r2SCAN0 gives Be<sub>2</sub>CdHgSe<sub>4</sub> (No. 82) a calculated bandgap of 3.17 eV.
HLE17 predicts that α-Zr<sub>2</sub>N<sub>2</sub>S has a calculated bandgap of 1.01 eV. In the lab, Zr2N2S (P63/mmc) shows an optical gap of 2.9 eV (film, nanostructure, 99 nm, ellipsometry).
DFT-HSE06 gives PbGe<sub>4</sub>C (No. 156) (on the lattice of SnGe4C) a calculated bandgap of 0.00 eV.
DFT-PBEsol predicts that CoNi<sub>2</sub>Ga<sub>3</sub> (No. 123) (at 4 GPa) has a calculated bandgap of 0.00 eV.
DFT-HSE06 predicts that AuCd<sub>5</sub> (No. 189) has a calculated bandgap of 0.00 eV.
DFT-HSE06 predicts that Cd3PbSe4 (Pm-3m) has a calculated bandgap of 0.00 eV.
HISS gives YRe<sub>2</sub>Ga<sub>2</sub>C (No. 123) (on the lattice of YMn2Ga2C) a calculated bandgap of 0.00 eV.
TM predicts that In<sub>2</sub>NAs (No. 156) (-3% biaxial strain in the (10-10) plane) has a calculated bandgap of 0.00 eV.
DFT (LDA) predicts that Ga<sub>7</sub>As<sub>6</sub>Sb (No. 160) has a calculated bandgap of 0.00 eV.
r2SCAN+rVV10 predicts that WZr2S3Se3 (P3m1) has a calculated bandgap of 0.00 eV.
DFT-PBEsol predicts that GaAlB<sub>2</sub>N<sub>4</sub> (No. 160) has a calculated bandgap of 2.57 eV.
WC predicts that ScGa2AlN4 (Amm2) (+1.5% uniaxial strain along [100], other dimensions held) has a calculated bandgap of 2.17 eV.
SCAN+rVV10 gives Zr<sub>2</sub>NiAl (No. 25) a calculated bandgap of 0.00 eV.
DFT-HSE06 gives Al<sub>3</sub>Ru<sub>2</sub> (No. 164) (on the lattice of Al3Ni2) a calculated bandgap of 0.00 eV.
optB86b-vdW gives orthorhombic vanadium pentoxide (No. 59) (+1.5% biaxial strain in the (100) plane) a calculated bandgap of 1.90 eV. Experimentally, unstrained V2O5 (Pmmn) has a band gap of 2.06 eV (powder, diffuse reflectance).
DFT-HSE06 predicts that MgZnO<sub>2</sub> (No. 156) (3 + 3 superlattice) has a calculated bandgap of 3.16 eV. Experiment gives MgZnO2 (alloy, P63mc) a band gap of 4.5 eV (film).